Calculated properties

In4GaN5 (No. 44)
functional: PET-OMat-S (machine-learned potential)
minimum optical phonon frequency ω_min at the Γ point (imaginary modes negative): 79.57 cm^-1

D019 WCo3, biaxially strained by -3% in the (0001) plane
functional: r²SCAN
minimum optical phonon frequency ω_min at the Γ point (imaginary modes negative): 107.3 cm^-1

Ba3Sc4O9 (No. 166), constrained to the Ba3Lu4O9 lattice
functional: GGA-PBEsol
minimum optical phonon frequency ω_min at the Γ point (imaginary modes negative): -49.98 cm^-1
direction-averaged optical dielectric constant: 4.668
static refractive index n(0) averaged over directions: 2.161
double refraction (ne − no): 0.069

L12 TaRh3 (No. 221)
functional: optB88-vdW
minimum optical phonon frequency ω_min at the Γ point (imaginary modes negative): 120.1 cm^-1

Ti2SnSSe5 (No. 156), constrained to the Hf2SnSSe5 lattice
functional: rVV10
minimum optical phonon frequency ω_min at the Γ point (imaginary modes negative): -40.31 cm^-1

HgZnSeS (No. 9), uniaxial [010] strain of +2.4%
functional: MACE-MPA-0 (machine-learned potential)
minimum optical phonon frequency ω_min at the Γ point (imaginary modes negative): 34.20 cm^-1

MgHgS2 (No. 166)
functional: N12
minimum optical phonon frequency ω_min at the Γ point (imaginary modes negative): 80.74 cm^-1
direction-averaged optical dielectric constant: 5.606
static refractive index n(0) averaged over directions: 2.368
double refraction (ne − no): 0.864

Pd3In (Pm-3m)
functional: GGA-PBEsol
minimum optical phonon frequency ω_min at the Γ point (imaginary modes negative): 125.2 cm^-1

La2Co2PbSi (No. 99), constrained to the La2Co2GeSi lattice
functional: GGA-PBEsol
minimum optical phonon frequency ω_min at the Γ point (imaginary modes negative): 78.63 cm^-1

InGa6P7 (No. 160)
functional: MACE-MPA-0 (machine-learned potential)
minimum optical phonon frequency ω_min at the Γ point (imaginary modes negative): 39.37 cm^-1

ScTlGeI6 (No. 149)
functional: GGA-PBEsol
minimum optical phonon frequency ω_min at the Γ point (imaginary modes negative): 17.23 cm^-1
direction-averaged optical dielectric constant: 6.289
static refractive index n(0) averaged over directions: 2.508

NbFe2In (No. 225)
functional: MACE-MPA-0 (machine-learned potential)
minimum optical phonon frequency ω_min at the Γ point (imaginary modes negative): 163.6 cm^-1

IrPdNi2Si2 (No. 99)
functional: r²SCAN
minimum optical phonon frequency ω_min at the Γ point (imaginary modes negative): 115.1 cm^-1

Al4LaY (F-43m)
functional: r²SCAN
minimum optical phonon frequency ω_min at the Γ point (imaginary modes negative): 135.5 cm^-1

K2SrSnS4 (No. 121), biaxially strained by -4.5% in the (001) plane
functional: r²SCAN
minimum optical phonon frequency ω_min at the Γ point (imaginary modes negative): 75.45 cm^-1
direction-averaged optical dielectric constant: 4.478
static refractive index n(0) averaged over directions: 2.116
double refraction (ne − no): 0.074

Li2O (Fm-3m), +4.5% uniaxial strain along [001], other dimensions held
functional: HSE
minimum optical phonon frequency ω_min at the Γ point (imaginary modes negative): 413.2 cm^-1

TeS2 (No. 5), sheared by +6.75% between the [001] and [010] axes
functional: r²SCAN+D3(BJ)
remark: doubtful: it relaxed to a cell whose proportions differ from the given one's by over 8%
minimum optical phonon frequency ω_min at the Γ point (imaginary modes negative): 125.1 cm^-1

CoN (F-43m), -4.5% uniaxial strain along [110]
functional: PET-OMAD-S (machine-learned potential)
minimum optical phonon frequency ω_min at the Γ point (imaginary modes negative): 612.4 cm^-1

Sr2Zn3CdO6 (C2)
functional: r²SCAN
minimum optical phonon frequency ω_min at the Γ point (imaginary modes negative): 36.17 cm^-1

CaCu2Al (P63/mmc)
functional: PET-OMat-S (machine-learned potential)
minimum optical phonon frequency ω_min at the Γ point (imaginary modes negative): 54.20 cm^-1

IrSbP (No. 14), +3% equibiaxial strain in (001), other strain components zero
functional: r²SCAN
minimum optical phonon frequency ω_min at the Γ point (imaginary modes negative): 97.60 cm^-1

InGaSeTe (No. 156), biaxially strained by -1% in the (0001) plane
functional: r²SCAN+D3(BJ)
minimum optical phonon frequency ω_min at the Γ point (imaginary modes negative): 16.02 cm^-1

BaSe3 (No. 113)
functional: GGA-PBEsol
minimum optical phonon frequency ω_min at the Γ point (imaginary modes negative): 59.25 cm^-1
directionally averaged lattice thermal conductivity κL at room temperature: 1.142 W/m·K
basal-plane (⊥ c) lattice thermal conductivity at room temperature: 1.138 W/m·K
lattice thermal conductivity in the c direction at room temperature: 1.151 W/m·K
isotopically pure lattice thermal conductivity κ_pure at room temperature, averaged over x, y and z: 1.150 W/m·K
lab value: thermal conductivity 1.07 W/(m K) (polycrystal, 295 K, total thermal conductivity of a semiconductor)

Ag2BiAsO6 (C2), -1.2% uniaxial strain along [100]
functional: GGA-PBEsol
minimum optical phonon frequency ω_min at the Γ point (imaginary modes negative): 67.55 cm^-1

TiNb2Mo2N5 (No. 156)
functional: PET-OMAD-S (machine-learned potential)
minimum optical phonon frequency ω_min at the Γ point (imaginary modes negative): 97.22 cm^-1

CaZr2Ru2 (I4/mmm)
functional: HISS
minimum optical phonon frequency ω_min at the Γ point (imaginary modes negative): 56.08 cm^-1

KNaTiF6 (No. 149), biaxially strained by +1% in the (10-10) plane
functional: r²SCAN
minimum optical phonon frequency ω_min at the Γ point (imaginary modes negative): 57.35 cm^-1
direction-averaged optical dielectric constant: 1.955
static refractive index n(0) averaged over directions: 1.398

CaCd2Zn2Te5 (Imm2)
functional: PET-OMat-S (machine-learned potential)
minimum optical phonon frequency ω_min at the Γ point (imaginary modes negative): 17.74 cm^-1

Al4P3Sb (No. 156)
functional: r²SCAN
minimum optical phonon frequency ω_min at the Γ point (imaginary modes negative): 57.19 cm^-1

AgCa2GaSe4 (No. 121)
functional: r²SCAN
minimum optical phonon frequency ω_min at the Γ point (imaginary modes negative): 35.77 cm^-1

SrCdSn (No. 186)
functional: GGA-PBEsol
minimum optical phonon frequency ω_min at the Γ point (imaginary modes negative): 71.55 cm^-1

Al4PAs3 (No. 25), uniaxial [001] strain of -1.5%
functional: r²SCAN
minimum optical phonon frequency ω_min at the Γ point (imaginary modes negative): 94.35 cm^-1
directionally averaged lattice thermal conductivity κL at room temperature: 57.72 W/m·K
isotopically pure lattice thermal conductivity κ_pure at room temperature, averaged over x, y and z: 57.72 W/m·K